Calculated properties

Ir2Cu2Zn3 in Ibam, #72 | DFT (r2SCAN) | calculated band gap: 0.0 eV
CaYGaGeO6 in Pc, #7 | r2SCAN+rVV10 | shear modulus of elasticity: 103 GPa | E: 264 GPa
Ba2Ga2Se5 in Pbca, #61, (110) surface | r2SCAN+rVV10 | surface energy per unit area: 0.6 J m-2
CaPd3AlSi in P-6m2, #187 | DFT (r2SCAN) | E_form: -0.8 eV atom⁻¹
ZnInSbTe in Pmn2_1, #31 | hybrid DFT (HSE06) | calculated minimum vertical gap between the valence and conduction bands: 1.04 eV
α2-Ti3Ga | DFT (r2SCAN) | E_form: -0.3 eV atom⁻¹
CeThO4 in R-3m, #166 | DFT-PBEsol | atomic volume: 14 Å³/atom
Eu2Te4O11 in C2/c, #15, (101) surface | DFT (r2SCAN) | surface energy per unit area: 0.3 J m-2
stannite-type Cu2HgGeS4 | r2SCANh | atomic volume: 20 Å³/atom [measured: volume 19.84 Å³/atom (diffraction)]
Cu2Sc5Te8 in R-3m, #166, (0001) surface | rev-vdW-DF2 | workfunction: 5.7 eV
TaVC2 in R-3m, #166, (10-14) surface | DFT (r2SCAN) | surface energy per unit area: 1.5 J m-2
YMgAlGeO6 in C2 | DFT (r2SCAN) | shear modulus of elasticity: 68 GPa | E: 173 GPa